With r²SCAN, we obtain for K4PCl (R-3m) a lowest optical-branch frequency at the BZ center (negative for an imaginary mode) of 58.77 1/cm.
Calculations on GaInBSb3 (Cm) with GGA-PBE yield a formation energy from the elements of 0.21 eV/atom.
With r²SCAN, we obtain for Ir2B3 (C2/m) (+1.5% uniaxial strain along [001]) a V/N of 10.2 Å^3/atom.
With revPBE, we obtain for TiCdH3F3 (Pmmm) ([010] axis strained uniaxially by +1.2%) a net spin moment of 0.05 Bohr magnetons per atom.
With r²SCAN, we obtain for Li6MnV2F18 (P1) a max. atomic spin moment m_s of 2.820 μB.
Calculations on rock-salt hafnium(III) nitride (Fm-3m) with GGA-PBEsol yield an average DOS within approximately ±0.4 eV of the Fermi level of 0.286 states/eV per atom and a frequency of the highest optical mode at Γ in the computed cell of 519.6 1/cm.
Calculations on Ni2PtCo (Pmm2) with GGA-PBE yield a V/N of 12.4 Å^3/atom.
Calculations on Ni4ZrSrP4 (C2/m) with GGA-PBEsol yield an average DOS within approximately ±0.2 eV of the Fermi level of 0.327 states/eV per atom, a Hill-averaged shear modulus G_H of 89.44 GPa and a Hill-averaged Young's modulus of 225.2 GPa.
With LDA, we obtain for ordered NbAs0.25P0.75 (C2) (+3% shear deformation between [001] and [010]) (remark: doubtful) an average DOS within approximately ±0.2 eV of the Fermi level of 0.111 states/eV per atom.
With GGA-PBEsol, we obtain for ordered Zr0.8Hf0.2O2 (R-3m) (biaxial ε_∥ = +2%, (0001) plane) an electron band mass of 0.84 m0.
With GGA-PBE, we obtain for Ti2N2O (Cmc21) a formation energy from the elements of -1.84 eV/atom.
Experimentally, unstrained SiO2 (C2/c) has a volume of 17.22 Å³/atom (diffraction). Calculations on silicon(IV) oxide (SiO2) (C2/c) ([001] axis strained uniaxially by -1.5%) with non-SCC DFTB (tight binding) yield a V/N of 13.7 Å^3/atom.